{"compound": "KSb4F13", "space_group": "I4/m", "method": "DFT-HSE06", "calculated E_g (direct) [eV]": 6.12, "calculated SOC-corrected band gap [eV]": 5.98, "calculated E_g^dir (with SOC) [eV]": 6.07}
{"compound": "BaF2", "space_group": "P63/mmc", "method": "DFT-r2SCAN", "calculated E_g (direct) [eV]": 6.82, "experiment": "BaF2 (Fm-3m): smallest direct gap = 11.0 eV (far-UV reflectance)"}
{"compound": "NaTbO2", "space_group": "I4_1/amd", "method": "DFT-HSE06", "remark": "4f levels left out", "calculated E_g (direct) [eV]": 5.64}
{"compound": "PbInNpCl6", "space_group": "P-31c", "method": "r²SCAN+U", "calculated E_g (direct) [eV]": 2.70, "calculated SOC-corrected band gap [eV]": 2.11}
{"compound": "SrAgInF6", "space_group": "P4_2nm", "method": "DFT-HSE06", "calculated E_g (direct) [eV]": 4.27, "calculated SOC-corrected band gap [eV]": 4.05}
{"compound": "hexagonal BaTiO3", "space_group": "P63/mmc", "method": "GW (G₀W₀@r²SCAN)", "calculated E_g (direct) [eV]": 3.53, "Z(VBM)": 0.73, "renormalisation factor Z at the conduction-band minimum": 0.75, "calculated SOC-corrected band gap [eV]": 3.53, "calculated E_g^dir (with SOC) [eV]": 3.53, "experiment": "BaTiO3 (tetragonal, P4mm): smallest direct gap = 3.13 eV (single crystal, 298 K, from k^2 extrapolation, optical absorption edge), band gap = 3.3 eV"}
{"compound": "Na2Sc2TeS6", "space_group": "C2/m", "method": "DFT-r2SCAN", "calculated E_g (direct) [eV]": 2.32, "calculated SOC-corrected band gap [eV]": 2.20}
{"compound": "HgBeSe2", "space_group": "I-42d", "method": "DFT-HSE06", "calculated E_g (direct) [eV]": 1.86, "calculated SOC-corrected band gap [eV]": 1.76, "calculated E_g^dir (with SOC) [eV]": 1.76}
{"compound": "CuZn2F6", "space_group": "P21/c", "method": "DFT-HSE06", "calculated E_g (direct) [eV]": 4.72}
{"compound": "Sn2VF8", "space_group": "C2/m", "method": "DFT-HSE06", "calculated E_g (direct) [eV]": 2.82, "calculated SOC-corrected band gap [eV]": 2.77}
{"compound": "Ga2SnS4", "space_group": "Cccm", "method": "DFT-HSE06", "calculated E_g (direct) [eV]": 2.58, "calculated SOC-corrected band gap [eV]": 2.48, "calculated E_g^dir (with SOC) [eV]": 2.48}
{"compound": "Fr2NpO4", "space_group": "I4/mmm", "method": "DFT-HSE06", "calculated E_g (direct) [eV]": 3.31}
{"compound": "Na3EuBr6", "space_group": "R3", "method": "DFT-HSE06", "calculated E_g (direct) [eV]": 1.56}
{"compound": "K2CdVCl6", "space_group": "Fm-3m", "method": "DFT-HSE06", "calculated E_g (direct) [eV]": 2.94}
{"compound": "Na2AlCrO4", "space_group": "P2/m", "method": "DFT-HSE06", "calculated E_g (direct) [eV]": 5.30}
{"compound": "Ba4Mn3PuO12", "space_group": "C2/m", "method": "r²SCAN+U", "calculated E_g (direct) [eV]": 1.61, "calculated SOC-corrected band gap [eV]": 1.46}